compound, space group, system, functional, remark, result, measured
NiScGa15Sn7O40, Pm, "(021) surface, no spin", DFT (r2SCAN), -, surface energy per unit area 0.98 J m⁻², -
lithium thiogallate (LiGaS2), I-42d, -, DFT (r2SCAN), -, optical dielectric constant calculated with r2SCAN 4.57, -
Cr3CoCl12, C2/m, -, r²SCAN+U+rVV10, -, atomic volume 21.8 Å³ per atom, -
SiAs2O5, P21, -, HSEsol, -, heat of formation -1.86 eV per atom, -
AlB2-type NbB2, P6/mmm, interstitial O, DFT (r2SCAN), -, binding energy of a single interstitial O atom -1.60 eV; partial atomic volume of a single added O atom 12.6 Å3, -
Mo3CuCaNa3O12, Ia-3, -, hybrid DFT (HSE06), -, theoretical E_gap 2.70 eV, -
TiNbIrPtB5, P-3m1, no spin, DFT (r2SCAN), -, heat of formation -0.62 eV per atom, -
Ni3B, Pnma, "(001) surface, no spin", DFT (r2SCAN), -, surface energy per unit area 2.54 J m⁻², -
Zn3BeSe4, P-4m2, -, r²SCAN+rVV10, -, modulus of rigidity 34 GPa; Young's modulus E 89 GPa, -
SnTaS3, P-1, -, r²SCAN+rVV10, -, heat of formation -0.91 eV per atom, -
Hg2Ti6O3, P-3m1, -, DFT (r2SCAN), -, atomic volume 13.6 Å³ per atom, -
Mg3Ga2SnO8, P2/m, (001) surface, DFT (r2SCAN), -, surface energy per unit area 0.43 J m⁻², -
Ba7Sr6Hg(O2)14, P-1, "gap: HSE06, wavelength: 589, thickness: 500", "r²SCAN with independent particles and HSE06's gap, at long wavelengths", -, long-wavelength refractive index (IPA) 1.82; independent-particle birefringence Δn in the long-wavelength limit 0.149, -
HfMgSe3, Fddd, silver interstitial, r²SCAN+rVV10, "in a cell of 20 atoms, may include the filling of a band", binding energy of a single interstitial Ag atom -1.33 eV, -
zirconium germanate (ZrGeO4), I41/a, -, DFT (r2SCAN), without LO-TO splitting, highest Γ-point phonon frequency 794 cm-1, "highest zone-centre phonon 802 cm⁻¹ (powder, Raman spectroscopy)"
MnFe2B, Pnma, (111) surface, DFT (r2SCAN), -, workfunction 3.98 eV, -
HfHgCuNaO4, P2/c, -, hybrid DFT (HSE06), -, atomic volume 15.0 Å³ per atom, -
lead chromate (PbCrO4), I41/a, -, r²SCAN+U, -, heat of formation -1.68 eV per atom, "PbCrO4 (P21/c): formation enthalpy -930.9 kJ/mol, or -1.608 eV/atom (298.15 K)"
dysprosium tantalate (DyTaO4), C2/c, "(010) facet, against: InP", "HSE06, as a correction to r²SCAN", 4f levels left out, ionization potential from the HSE06 hybrid functional 8.63 eV; EA (HSE06) 2.92 eV, -
Ga2Nb, I41/amd, -, DFT (r2SCAN), -, modulus of rigidity 65 GPa; Young's modulus E 169 GPa, -
W7Te2S12, Cm, -, vdW-DF3-opt2, -, magnetic moment per atom 0.00 μB per atom, -
Hg7Pd3, Immm, -, DFT (r2SCAN), -, magnetic moment per atom 0.00 μB per atom, -
AlZr3Ge2Te3, Pmmn, -, r²SCAN+rVV10, -, calculated density 7.06 g/cm^3; energy above the convex hull of competing phases 19 meV per atom; cohesive energy per atom 5.02 eV per atom; electronic density of states at the Fermi level N(EF) 0.28 per eV per atom, -
cubic antiperovskite Ca3SiO(100), -, -, DFT (PBEsol), -, workfunction 1.90 eV, -
InNb5Te3, Cm, -, r²SCAN+rVV10, -, heat of formation -0.32 eV per atom, -
PtK2Sb2, Cmmm, -, r²SCAN+rVV10, -, calculated density 5.37 g/cm^3; energy above the convex hull of competing phases 116 meV per atom; cohesive energy per atom 3.14 eV per atom; electronic density of states at the Fermi level N(EF) 0.47 per eV per atom, -
MoTaTi, P3m1, -, DFT (r2SCAN), -, compression modulus 189 GPa, -
Sn5ZrZnO13, C2/m, -, hybrid DFT (HSE06), -, theoretical min. direct gap 3.17 eV; theoretical band gap with SOC 3.17 eV; calculated density 6.47 g/cm^3; energy above the convex hull of competing phases 18 meV per atom, -
TlCu15Zn8Sn8S32, P-4, -, r²SCANh, -, magnetic moment per atom 0.00 μB per atom, -
Ba2SrCa2Si2N6, C2/c, -, an estimate of Ce³⁺'s light (r²SCAN+U ΔSCF and a learned potential's force constants), -, estimated ΔE_Stokes(Ce³⁺) 0.66 eV; estimated FWHM of each of the two Ce³⁺ emission bands at room temperature 336 meV, -
cadmium silicon phosphide (CdSiP2), Pna21, -, DFT (r2SCAN), -, atomic volume 21.3 Å³ per atom, -
Hg8GdP15, P3m1, -, r²SCAN+rVV10, -, heat of formation -0.02 eV per atom, -